DFT results

antiferroelectric NaCN
functional: HSE06
density: 1.675 g/cm³
mean distance to the nearest neighbour: 1.609 Å
lattice constant a: 3.640 Å
lattice constant b: 5.498 Å
lattice constant c: 4.856 Å
mean distance from the Na site to its 8 nearest neighbours: 2.705 Å
observed: a = 3.63 Å (neutron diffraction, on the paper's own axes); NaCN (cubic, Fm-3m): density = 1.6 g/cm³